DFT results

formula & space group & system & method & remark & result & measured \\
\hline
Cs$_{2}$Mn$_{3}$CoF$_{12}$ & No. 166 & - & DFT (r2SCAN) & - & net spin moment 0.56 μB per atom & - \\
Cr2WMoN4 & Pmm2 & -1.5% biaxial strain in the (001) plane & SevenNet-0 (machine-learned potential) & - & atomic volume 9.3 Å^3/atom & - \\
HfSi$_{5}$N$_{8}$ & No. 82 & - & RPBE & doubtful: it includes the strain energy of another functional's geometry & ΔH$_{f}$ -0.89 eV per atom & - \\
2H-gallium monoarsenide & - & - & DFT (PBE) & without LO-TO splitting & highest phonon wavenumber at q = 0 (without LO–TO splitting) 253 1/cm & GaAs (P63mc): highest zone-centre phonon 267 cm⁻¹ (nanostructure, Raman scattering at room temperature) \\
Ta$_{2}$NbC$_{3}$ & No. 187 & - & DFT (r2SCAN) & - & atomic volume 13.1 Å^3/atom & - \\
chalcopyrite zinc germanium diarsenide & - & - & HSE06@PBE & - & computed band gap 0.92 eV & band gap 1.15 eV (chalcopyrite, 300 K) \\
PbSn & No. 123 & - & WC & - & ΔH$_{f}$ 0.12 eV per atom & - \\
NiAs-type magnesium telluride & No. 194 & under biaxial strain of -2% in the (10$\bar{1}$0) plane & BLYP & - & computed band gap 0.78 eV & unstrained MgTe (phase not stated): band gap 3.49 eV \\
Fe$_{3}$CoPdNi$_{7}$ & No. 25 & under biaxial strain of -0.75% in the (001) plane & DFT (PBEsol) & - & mean density of states in a window of roughly ±0.4 eV centred on E$_{F}$ 0.832 states/eV per atom; spin polarization near E$_{F}$ -56.25 %; largest on-site spin moment 2.920 μB; strain energy per atom 1.180 meV/atom; mean in-plane stress σ$_{∥}$ (positive = tensile) -2.140 GPa & - \\
KLaZr$_{2}$O$_{6}$ & No. 25 & - & SevenNet-0 (machine-learned potential) & - & bulk modulus B$_{0}$ 127 GPa & - \\
InAlAsBi & R3m & - & SevenNet-l3i5 (machine-learned potential) & - & bulk modulus B$_{0}$ 41 GPa & - \\
GeSiCSn & R3m & +1.2% biaxial strain in the (10-10) plane & DFT (PBE) & - & lattice parameter a 3.701 Å; length of lattice vector c 38.56 Å; density 4.991 g/cc; avg. NN distance r$_{NN}$ 2.186 Å; shortest Si nearest-neighbour distance 1.927 Å; first-shell Si bond distance (max.) 2.443 Å & - \\
SnSe$_{2}$ (stannic selenide) & - & 2D sheet & DFT (PBEsol) & - & EA 5.38 eV & - \\
Ge$_{5}$SiN$_{8}$ & No. 82 & - & revTPSS & - & computed E$_{g}$ (direct) 1.962 eV & - \\
MgGd$_{2}$Ge$_{2}$ & No. 127 & +1% biaxial strain parallel to (100), zero out-of-plane strain & SevenNet-0 (machine-learned potential) & - & strain energy per atom 2.053 meV/atom; mean in-plane stress σ$_{∥}$ (positive = tensile) 1.388 GPa & - \\
AgCu$_{4}$ & No. 12 & - & EAM (force field) & - & atomic volume 13.0 Å^3/atom & - \\
HfTiV$_{2}$Si$_{4}$ & No. 47 & - & PET-MAD-S 1.6 (machine-learned potential) & - & bulk modulus B$_{0}$ 137 GPa & - \\
α-SnO & P4/nmm & +1.5% biaxial strain in the (001) plane & r²SCAN+rVV10 & - & lowest zone-centre optic mode frequency (negative when imaginary) 112.2 1/cm & - \\
HfSnO$_{4}$ & No. 59 & P = 8 GPa & BLYP & - & atomic volume 11.6 Å^3/atom & - \\
tetragonal europium(III) vanadate & No. 141 & - & DFT (PBEsol) & - & ΔH$_{f}$ -2.84 eV per atom & - \\
cassiterite (tin(IV) oxide) & - & under biaxial strain of +3% in the (001) plane & PET-OMat-S (machine-learned potential) & - & lowest zone-centre optic mode frequency (negative when imaginary) 139.7 1/cm & - \\
Ca$_{2}$Cl$_{3}$Br & No. 187 & - & DFT (PBE) & - & lowest zone-centre optic mode frequency (negative when imaginary) 32.69 1/cm; mean electronic dielectric constant ε$_{∞}$ 2.535 & - \\
RuNi$_{3}$GeSi$_{3}$ & No. 146 & - & DFT (PBEsol) & - & ΔH$_{f}$ -0.51 eV per atom & - \\
Mo2NbCN2 & Pm & - & MACE-MPA-0 (machine-learned potential) & - & modulus of rigidity (Hill average) 61.21 GPa; Young's modulus (Voigt–Reuss–Hill average) 169.4 GPa & - \\
Li2O & Pn-3m & - & DFT (PBEsol) & - & density 1.401 g/cc; avg. NN distance r$_{NN}$ 1.792 Å; lattice parameter a 4.137 Å; average Li-site bond length (2 nearest neighbors) 1.792 Å & Li2O (Fm-3m): density 2.013 g/cm³ (given as specific gravity) \\
Cu$_{4}$InGa$_{3}$O$_{8}$ & No. 164 & under biaxial strain of +3% in the (0001) plane & DFT (PBE) & - & computed band gap 0.36 eV & - \\
Ca$_{2}$OsGaO$_{6}$ & No. 225 & - & DFT (PBEsol) & not the ground state & net spin moment 0.25 μB per atom & - \\
BN & P63/mmc & - & PBE0@PBE & - & computed E$_{g}$ (direct) 5.639 eV & BN (hexagonal (layered), P63/mmc): smallest direct gap 6.42 eV (film, 300 K, photocurrent excitation spectroscopy) \\
HfZrO$_{4}$ (hafnium zirconate) & No. 4 & +3.6% biaxial strain parallel to (010), zero out-of-plane strain & PBE0@PBE & - & computed E$_{g}$ (direct) 6.515 eV & - \\
KBr (potassium bromide) & No. 216 & - & r²SCAN0 & - & computed E$_{g}$ (direct) 6.480 eV & KBr (Fm-3m): band gap 7.4 eV \\
Ba$_{2}$BiNbO$_{6}$ & No. 123 & - & DFT (PBE) & - & atomic volume 16.2 Å^3/atom & - \\
WC-type niobium(III) nitride & - & under biaxial strain of +2% in the (0001) plane & PET-MAD-S 1.6 (machine-learned potential) & without LO-TO splitting & highest phonon wavenumber at q = 0 (without LO–TO splitting) 498 1/cm & - \\